formula & space group & case & functional & remark & result & experiment \\
\hline
tetragonal Au1 Rb1 S2 & P4/mbm & (1 0 0) slab, 15.3 Å thick & DFT-r2SCAN & - & electron affinity (EA) 4.41 eV & - \\
monoclinic Au1 Bi1 Se3 Sr1 & P21/m & - & HISS & - & calculated energy separation between the highest filled and lowest empty states 0.000 eV & - \\
trigonal Ni5 Pd1 & P-3m1 & (10-10) slab, 4.4 Å thick & DFT (LDA) & - & net magnetic moment μ 0.66 Bohr magnetons per atom & - \\
monoclinic ordered Pd2In0.5Ga2.5 & Cm & - & DFT-PBEsol & - & D(E) averaged from about 0.4 eV below to about 0.4 eV above EF 0.274 states/eV per atom; E_mix (ref. Pd2In3 and Pd2Ga3, both P-3m1) 9.844 meV/atom & - \\
trigonal ordered Cd0.25Hg0.5Zn0.25S & P3m1 & (11-20) slab, 6.1 Å thick & r²SCAN+rVV10 & doubtful: it includes the strain energy of another functional's geometry & surface formation energy 0.45 J/m^2 & - \\
Sn6Ge5Si & P3m1 & Ga substituting for Ge (site 2 of 5), 1 in 15 & DFT-r2SCAN & - & substitution energy -0.50 eV & - \\
monoclinic As1 Se3 Tl1 & P21 & (1 0 0) slab, 19.1 Å thick & HISS & - & electron affinity (EA) 3.57 eV & - \\
SrMg2Ag4 & - & (100) film, about 11 Å thick (on the ordered crystal's own axes), with Zn for the outermost Ag & DFT-HSE06 & - & D(E) averaged from about 0.2 eV below to about 0.2 eV above EF 0.314 states/eV per atom & - \\
orthorhombic Ca1 N2 Ti1 & Pmmn & P_N (6-fold site), 1 out of 16 & DFT-PBEsol & - & substitution energy 1.32 eV & - \\
TiNi2Cu & P4/mmm & (110) surface, 8.6 Å film & DFT-r2SCAN & - & surface formation energy 1.79 J/m^2 & - \\
rhombohedral Ca2 I1 K1 O6 & R3 & neutral Ca_I, 40-atom host supercell & BLYP & - & total magnetic moment per cell 4.999 Bohr magnetons; max. atomic spin moment ms 0.878 Bohr magnetons & - \\
monoclinic Be2 S1 Se4 Zn3 & Cm & (0 1 0) slab, 3.8 Å thick & HISS & - & calculated electronic band gap 4.42 eV & - \\
monoclinic Br1 Li1 O2 Po1 & P21/m & (0 1 0) slab, 6.1 Å thick & DFT-PBEsol & - & surface formation energy 0.46 J/m^2 & - \\
monoclinic arsenic tritelluride & - & vanadium atom occupying a tellurium lattice site (site 1 of 3), 8.33% V substitution & rVV10 & - & lattice parameter along the a axis 13.14 Å; b 4.201 Å; unit-cell edge length c 10.82 Å; ⟨d⟩ from the doped site to its 3 NNs 2.672 Å; per-atom volume change ΔV/V0 -4.286 % & - \\
trigonal ordered Na0.5Li0.5NbSe2 & P-3m1 & (10-10) slab, 6.1 Å thick & DFT-HSE06 & - & calculated electronic band gap 0.51 eV & - \\
AuCuAl & Ama2 & In substituting for Au, 1 in 12 & r²SCAN+SOC & - & D(E) averaged from about 0.4 eV below to about 0.4 eV above EF 0.226 states/eV per atom & - \\
hexagonal Au2 Sn3 & P63/mmc & (0001) slab, 19.7 Å thick & DFT-HSE06 & doubtful & D(E) averaged from about 0.2 eV below to about 0.2 eV above EF 0.345 states/eV per atom & - \\
rhombohedral La3 Mo1 O6 & R-3 & neutral H_i, 40-atom supercell, elemental reference states & DFT-r2SCAN & not the ground state; doubtful: two programs disagree under PBEsol & defect formation energy 0.27 eV & - \\
Y6PtZn5 & Cmmm & (010) surface, 7.4 Å film & HSE12s & - & work function φ 3.65 eV & - \\
monoclinic As3 In4 N1 & P21 & neutral V_In (site 2 of 4), 32-atom supercell, elemental reference states & DFT-PBEsol & - & defect formation energy 1.79 eV & - \\
AlB2-type yttrium diboride & - & - & DFT-PBEsol & - & lattice parameter along the a axis 3.273 Å; unit-cell edge length c 3.825 Å & a = 3.29, c = 3.835 Å (diffraction) \\
Sc2ZrN2 & R-3m & - & DFT-PBEsol & - & volume 14.1 Å3/atom & - \\
Sc3Se2S & Immm & (100) surface, 9.4 Å film & DFT (LDA) & - & calculated electronic band gap 0.00 eV & - \\
MoO3-II & P21/m & Cd substituting for Mo, 1 in 8 & DFT (LDA) & - & total magnetic moment per cell 4 Bohr magnetons; max. atomic spin moment ms 1.496 Bohr magnetons & - \\